Calculated properties

DFT (LDA) gives ordered BaIr2In1.5Ga0.5 (P-4m2) (remark: doubtful) a density of states within about 0.2 eV of the Fermi energy of 0.473 states/eV per atom.
BEEF-vdW predicts that ordered ZrPtTe1.5Se2.5 (Pm) (-0.8% uniaxial deformation along [010]) (remark: doubtful: so small a gap may close between the k-points) has a calculated Eg of 0.1 eV.
HISS gives Al5Pt3 (Cmmm) (lattice parameters set to Pt3Cu5 values) a density of states within about 0.2 eV of the Fermi energy of 0.173 states/eV per atom.
BLYP gives NiCo2W (P4/mmm) (under uniaxial strain of +2.4% in the [001] direction, other dimensions fixed) an average vF of 2.373 10⁵ m/s.
DFT-HSE06 gives AlCu2Ca (P63/mmc) a calculated Eg of 0.0 eV.
vdW-DF3-opt1 predicts that Au6NiPd (I4/mmm) ((001) in-plane biaxial strain of -1%) has a density of states within about 0.2 eV of the Fermi energy of 0.506 states/eV per atom.
DFT-HSE06 gives ordered In0.5Al0.5P0.5Sb0.5 (P3m1) a volume of 27 Å³ per atom.
revTPSS predicts that BiLuO2 (R-3m) has a density of states within about 0.2 eV of the Fermi energy of 0.133 states/eV per atom.
LDA (VWN) gives Ag3PdLa4 (Pmm2) a density of states within about 0.2 eV of the Fermi energy of 1.003 states/eV per atom.
SevenNet-0 (machine-learned potential) predicts that ZrMoWO8 (Cm) has a volume of 18 Å³ per atom.
DFT-PBEsol gives Zn2HgSnS4 (I-42m) (remark: doubtful) an electron effective mass m* of 0.60 m0.
PET-OMat-S (machine-learned potential) predicts that CdCu2GeS2Te2 (P1) has a formation enthalpy of -0.2 eV atom⁻¹.
HISS gives GeSe2 (I-42d) (-0.5% biaxial strain in the (110) plane) a calculated Eg of 3.0 eV. In the lab, unstrained GeSe2 (P21/c) shows a band gap of 2.74 eV (at an unstated temperature).
DFT-PBEsol gives W3Si2 (P4/mbm) (+2% biaxial strain in the (001) plane) a volume of 14 Å³ per atom.
PBEsol+SOC gives NiLiC2O6 (R-3) a density of states within about 0.2 eV of the Fermi energy of 0.440 states/eV per atom, a largest atomic spin magnetic moment of 0.874 μB and a largest magnitude of the atomic orbital moment μL of 0.063 μB.
DFT-PBEsol gives AlRhCa2O6 (C2/m) a total magnetic moment per atom of 0.1 μB/atom.
r²SCAN+D3(BJ) gives P (R-3m) a mh* (harmonic average over directions) of 1.619 m0. In experiments on P (black phosphorus, Cmce), the hole mass is 0.436 m_e (single crystal, cyclotron mass, field perpendicular to ab plane, 10.4 meV, cyclotron resonance).
DFT-PBEsol predicts that Ge6Se5Te (C2/m) (+1.5% uniaxial deformation along [100]) has a volume of 22 Å³ per atom.
PET-OMAD-S (machine-learned potential) gives Hf5P4 (I4/m) (remark: without LO-TO splitting) a highest Γ-point phonon frequency of 379 1/cm.
EAM (force field) gives Al5CuCo (R3m) (remark: doubtful: it relaxed to a cell whose proportions differ from the given one's by over 8%) a compression modulus of 92 GPa.
DFT-r2SCAN gives Fe2Te (C2/m) a total magnetic moment per atom of 1.9 μB/atom.
PET-OMat-S (machine-learned potential) predicts that SbCuTe2 (P21/m) has a minimum optical phonon frequency ω_min at the Γ point (imaginary modes negative) of 33.76 1/cm.
DFT-r2SCAN predicts that InCs2F5 (P4/mmm) has a formation enthalpy of -3.0 eV atom⁻¹.
DFT-PBEsol predicts that MnCa2Se3 (Cmcm) (NSP calculation) has a volume of 23 Å³ per atom.
DFT-PBEsol predicts that Mn2PdFeN (P4/mmm) has a density of states within about 0.2 eV of the Fermi energy of 1.048 states/eV per atom, a spin polarisation of the electronic states near the Fermi level of -11.22 %, a largest atomic spin magnetic moment of 2.755 μB, a magnetocrystalline anisotropy energy (positive for an easy axis) of 0.023 meV/atom, a K_MCA (> 0 for an easy axis) of 0.337 MJ/m³ and a local orbital moment on the most magnetic species of 0.010 μB.
DFT-r2SCAN predicts that AlB2-type TiB2 (+3.6% uniaxial deformation along [11-20]) has a density of states within about 0.2 eV of the Fermi energy of 0.129 states/eV per atom, an energy relative to the unstrained structure of 21.07 meV/atom and a uniaxial stress (+ tensile, − compressive) of 21.54 GPa.
DFT (LDA) predicts that Zn6SSe2Te3 (Pm) has a calculated Eg of 0.8 eV.
LAK predicts that Ir7Ge2Si2 (P3m1) (lattice parameters set to Ni7Ge2Si2 values) has a density of states within about 0.4 eV of the Fermi energy of 0.375 states/eV per atom.
MVS gives Ag2Cr3TaS8 (R-3m) (spins up-up-down) a total magnetic moment per atom of 0.2 μB/atom.
DFT-HSE06 gives ordered EuMg0.5Zn0.5Al3 (C222) (+3% biaxial strain in (100), no Poisson relaxation) a calculated Eg of 0.0 eV.
DFT-r2SCAN predicts that AuAgCa2As2 (Amm2) has a volume of 22 Å³ per atom.
HSE06+D3(BJ) gives C10H8N2O2Se (P-1) a calculated Eg of 3.2 eV.